We ran r2SCAN+U on Pd4Ta2O9(10-12) in P-3c1, No. 165 (remark: perhaps lowered by a distortion) and found that its surface energy is 0.68 J/m².
When BaBeSiO4 in Cm is calculated with r2SCAN, quasi-harmonic to first order, the mean linear thermal expansion coefficient at 300 K from r2SCAN is 10.6 ppm/K, the average linear thermal expansion coefficient from 300 to 1000 K calculated with r2SCAN is 12.2 ppm/K, the r2SCAN Grüneisen parameter γ at 300 K is 1.44 and the thermal pressure coefficient αK_T at 300 K calculated with r²SCAN is 2.87 MPa/K.
When AlB2-type ZrB2 in P6/mmm, No. 191 is calculated with r2SCAN meta-GGA, the computed band gap Eg is 0.00 eV.
We ran HSE06+D3 on Sb2Te3 in R-3m, No. 166 and found that its computed smallest direct band-gap energy Eg,dir is 0.20 eV, its computed SOC-corrected band gap is 0.16 eV, its density is 6.84 g/cm³ and its formation energy ΔEcp relative to the most competing phases is -34 meV per atom. When it is measured, the band gap is 0.28 eV and the density is 6.5 g/cm³ (300 K).
When KBiO2 in C2/c, No. 15 is calculated with r2SCAN meta-GGA, the bulk modulus B0 is 33 GPa.
We ran r2SCAN meta-GGA on YHf3N4 in P63/mmc, No. 194 and found that its formation energy from the elements is -1.91 eV per atom.
We ran r2SCAN meta-GGA on Sc2Cu5Al5 in Pmmm and found that its density is 4.96 g/cm³, its formation energy ΔEcp relative to the most competing phases is 24 meV per atom, its E_coh per atom is 4.19 eV per atom and its density of states at the Fermi level is 0.31 per eV per atom.
We ran r2SCAN meta-GGA on Ag2InAlSe2S2 in C2, No. 5 and found that its bulk modulus B0 is 57 GPa.